Calculated properties

CsKGe2Br6 in No. 6, uniaxial strain ε = -3% along [100] / rev-vdW-DF2 / electron effective mass m*: 0.55 m_0
W2SnReS8 in No. 156 / PBEsol / density of electronic states g(E) within roughly 0.4 eV on either side of the Fermi level: 0.269 states/eV per atom
InGaAlAs3 in Imm2, -1.5% uniaxial strain along [010], other dimensions held / HSE06@PBE / theoretical band-gap energy: 1.0 eV
AuB3Sb3 in Pm / PET-MAD-S 1.6 (machine-learned potential) / ΔH_f: 0.6 eV per atom
matlockite-type BaFI in P4/nmm, +0.8% uniaxial strain along [100] / CHGNet 0.3.0 (machine-learned potential) / cell volume per atom: 31 Å3/atom [lab value: unstrained BaFI (P4/nmm): volume = 28.74 Å³/atom (diffraction)]
YC2 in No. 191 / PET-OMat-S (machine-learned potential) / cell volume per atom: 10 Å3/atom [lab value: YC2 (I4/mmm): volume = 13.95 Å³/atom (diffraction)]
NaLiAl2O4 in No. 7, -1% (100) biaxial strain / PBE / theoretical band-gap energy: 4.2 eV
CsTeSeO6 in Imma / SevenNet-l3i5 (machine-learned potential) / cell volume per atom: 15 Å3/atom
AgPS2 in R-3 / PET-MAD-S 1.6 (machine-learned potential) / Hill-averaged shear modulus G_H: 12.76 GPa / modulus of elasticity (Hill average): 33.88 GPa / elastic stiffness coefficient c11: 65.22 GPa / elastic stiffness coefficient c12: 28.71 GPa / elastic stiffness coefficient c13: 27.72 GPa / elastic stiffness coefficient c33: 29.25 GPa
GeSi7C8 in P3m1 / PET-OMAD-S (machine-learned potential) / cell volume per atom: 11 Å3/atom
Mg6S5Se in No. 156 / PBE / orientationally averaged effective hole mass (harmonic average): 0.735 m_0
Fe4PtPdNi2 in No. 25 / PET-OMat-S (machine-learned potential) / ΔH_f: -0.1 eV per atom
LiZnB2 in No. 187, P = 2 GPa / PBE / unit-cell parameter a: 3.841 Å / unit-cell parameter c: 3.203 Å / D_calc: 3.811 g/cm3 / ⟨d_NN⟩: 1.910 Å / minimum first-shell coordination distance d_min of Zn: 2.218 Å / maximum distance from Zn to its first-shell neighbors: 2.218 Å
In4Te2SeS in No. 8 / PET-OMAD-S+D3(BJ) (machine-learned potential) / cell volume per atom: 29 Å3/atom
Hf2Sn2S7Se in No. 8, -1% (001) biaxial strain / HSE06@PBE / theoretical E_g (direct): 0.834 eV
MnInO3 in No. 160 / CHGNet 0.3.0 (machine-learned potential) (remark: not the ground state; without LO-TO splitting) / highest-frequency Γ mode without LO–TO splitting: 544 1/cm [lab value: MnInO3 (hexagonal ferroelectric P6_3cm, P63cm): highest zone-centre phonon = 680 cm⁻¹ (10 K, polarised Raman spectroscopy)]